Simulation summary

Within PBEsol, ordered Hf₀.₇₅Ti₀.₂₅O₂ (No. 115) is found to have a cell parameter a of 3.522 Å, a c of 10.27 Å, a ρ of 9.276 g/cm3 and a ⟨dNN⟩ of 2.023 Å.
Within PBE, Ni6Al7In2 (R3) (-1.2% uniaxial strain along [1-100]) is found to have a cell parameter a of 7.056 Å, a c of 15.25 Å, a ρ of 5.791 g/cm3, a ⟨dNN⟩ of 2.458 Å, a minimum first-shell distance around Ni of 2.431 Å and a largest Ni–ligand distance in the first coordination shell of 2.849 Å.
Pb₄SSe₂Te (No. 160) was studied in PBE, where its cell parameter a equals 4.419 Å, its c equals 43.33 Å, its ρ equals 7.795 g/cm3, its ⟨dNN⟩ equals 3.096 Å, its minimum first-shell distance around Se equals 3.101 Å and its largest Se–ligand distance in the first coordination shell equals 3.121 Å.
Within PBE+D3(BJ), InGa7Se8 (P3m1) is found to have a cell parameter a of 3.807 Å, a c of 31.93 Å, a ρ of 5.115 g/cm3, a ⟨dNN⟩ of 2.488 Å, a minimum first-shell distance around Se of 2.485 Å and a largest Se–ligand distance in the first coordination shell of 2.613 Å.
Within PBEsol, L12 LaPd3 (Pm-3m) is found to have a cell parameter a of 4.150 Å, a ρ of 10.64 g/cm3, a ⟨dNN⟩ of 2.935 Å, a minimum first-shell distance around La of 2.935 Å and a largest La–ligand distance in the first coordination shell of 2.935 Å. When it is measured, a = 4.233 Å (ordered Cu3Au type).
Within PBEsol, In5P3As2 (R3m) (+1.2% biaxial strain in the (0001) plane) is found to have a cell parameter a of 4.267 Å, a c of 51.27 Å, a ρ of 5.033 g/cm3, a ⟨dNN⟩ of 2.573 Å, a minimum first-shell distance around P of 2.550 Å and a largest P–ligand distance in the first coordination shell of 2.587 Å.
Ti₄MoCN₄ (No. 44) (+0.75% axial strain in the [010] direction) was studied in PBE, where its cell parameter a equals 3.009 Å, its unit-cell parameter b equals 4.302 Å, its c equals 15.20 Å, its ρ equals 6.001 g/cm3, its ⟨dNN⟩ equals 2.125 Å and its minimum first-shell distance around Mo equals 2.151 Å.
ordered Hf₀.₅Ti₀.₅O₂ (No. 12) was studied in r2SCAN, where its cell parameter a equals 12.63 Å, its unit-cell parameter b equals 3.851 Å, its c equals 6.763 Å, its ρ equals 6.122 g/cm3, its ⟨dNN⟩ equals 1.903 Å and its lattice parameter β (conventional cell) equals 106.7 degrees. When Hf0.5Ti0.5O2 (Pbcn) is measured, the density is 7.21 g/cm³.
Within r2SCAN, VHfZrNbO8 (I-4) (at 6 GPa) is found to have a cell parameter a of 4.958 Å, a c of 10.23 Å, a ρ of 7.152 g/cm3, a ⟨dNN⟩ of 1.948 Å, a minimum first-shell distance around O of 1.888 Å and a largest O–ligand distance in the first coordination shell of 2.247 Å.
Within PBEsol, Nb3V2N5 (I4/mmm) (-1% biaxial strain in the (001) plane) is found to have a cell parameter a of 2.997 Å, a c of 21.51 Å, a ρ of 7.748 g/cm3, a ⟨dNN⟩ of 2.096 Å, a minimum first-shell distance around Nb of 2.119 Å and a largest Nb–ligand distance in the first coordination shell of 2.265 Å.
LaMn₁₂B₆ (No. 166) was studied in PBE, where its cell parameter a equals 9.603 Å and its c equals 7.542 Å.
Within LDA, ordered Ga₀.₅Al₁.₅O₃ (No. 146) is found to have a cell parameter a of 4.785 Å, a c of 12.99 Å, a ρ of 4.771 g/cm3, a ⟨dNN⟩ of 1.855 Å, a minimum first-shell distance around Al of 1.849 Å and a largest Al–ligand distance in the first coordination shell of 1.965 Å.
Within PBE, Co₂MoGe₃ (No. 26) is found to have a cell parameter a of 3.562 Å, a unit-cell parameter b of 8.992 Å and a c of 5.341 Å.
Within PBEsol, In₂AlGaO₆ (No. 146) is found to have a cell parameter a of 5.236 Å, a c of 13.76 Å, a ρ of 6.440 g/cm3 and a ⟨dNN⟩ of 1.977 Å.
clinoenstatite (MgSiO3) (P21/c) was studied in PBE, where its cell parameter a equals 9.471 Å, its unit-cell parameter b equals 8.947 Å, its c equals 5.238 Å, its ρ equals 3.083 g/cm3, its ⟨dNN⟩ equals 1.709 Å and its lattice parameter β (conventional cell) equals 102.9 degrees. In the lab, it shows a = 9.604, b = 8.81, c = 5.175 Å (293 K, powder X-ray diffraction, on the paper's own axes) and a density of 3.19 g/cm³ (clinoenstatite, theoretical density).
A freestanding sheet of SnSe (tin monoselenide) was studied in PBEsol, where its cell parameter a equals 4.238 Å, its unit-cell parameter b equals 4.239 Å, its ⟨dNN⟩ equals 2.687 Å, its out-of-plane distance between the outermost atoms equals 2.710 Å, its minimum first-shell distance around Sn equals 2.687 Å and its largest Sn–ligand distance in the first coordination shell equals 3.016 Å.
Pb3ZnSnS5 (I4mm) (at 2 GPa) was studied in PBEsol, where its cell parameter a equals 4.057 Å, its c equals 28.08 Å, its ρ equals 6.942 g/cm3, its ⟨dNN⟩ equals 2.586 Å and its mean distance d_avg of the 6 nearest atoms from the Zn site equals 2.687 Å.
Within PBE+D3(BJ), TaMoS₄ (No. 187) (-2.4% isotropic strain within the (0001) plane) is found to have a cell parameter a of 3.149 Å, a c of 12.08 Å, a ρ of 6.485 g/cm3, a ⟨dNN⟩ of 2.416 Å, a minimum first-shell distance around Mo of 2.398 Å and a largest Mo–ligand distance in the first coordination shell of 2.398 Å.
ordered PbS₀.₅Se₀.₅ (No. 129) (at a pressure of 1.5 GPa) was studied in rVV10, where its cell parameter a equals 4.300 Å, its c equals 12.18 Å, its ρ equals 7.747 g/cm3, its ⟨dNN⟩ equals 2.996 Å and its minimum pair distance r_min around Pb sites equals 2.970 Å.
Within PBEsol, HgZnSTe (No. 156) is found to have a cell parameter a of 4.163 Å, a c of 7.059 Å, a ρ of 6.671 g/cm3, a ⟨dNN⟩ of 2.520 Å, a minimum first-shell distance around Te of 2.629 Å and a largest Te–ligand distance in the first coordination shell of 2.753 Å.
Mg₄Co₂O₇ (No. 36) was studied in PBE+U, where its cell parameter a equals 12.03 Å, its unit-cell parameter b equals 5.299 Å and its c equals 8.420 Å.
W₂Mo₂S₇Se (No. 156) (at a pressure of 1 GPa) was studied in r²SCAN+D3(BJ), where its cell parameter a equals 3.176 Å, its c equals 24.53 Å, its ρ equals 6.687 g/cm3, its ⟨dNN⟩ equals 2.411 Å, its minimum first-shell distance around S equals 2.398 Å and its largest S–ligand distance in the first coordination shell equals 2.405 Å.
Within r2SCAN, a freestanding sheet of TaSnS₃Se is found to have a cell parameter a of 3.618 Å, a unit-cell parameter b of 6.538 Å, a ⟨dNN⟩ of 2.490 Å, an out-of-plane distance between the outermost atoms of 2.962 Å, a minimum first-shell distance around Ta of 2.367 Å and a largest Ta–ligand distance in the first coordination shell of 2.662 Å.
orthorhombic Ag₃Sn was studied in PBE, where its cell parameter a equals 4.889 Å, its unit-cell parameter b equals 6.089 Å, its c equals 5.220 Å, its ρ equals 9.454 g/cm3, its ⟨dNN⟩ equals 2.980 Å and its minimum first-shell distance around Sn equals 3.002 Å. As measured, it has a = 2.99, c = 4.81 Å (on the paper's own axes) and a density of 9.93 g/cm³ (Cu3Ti type (oP8)).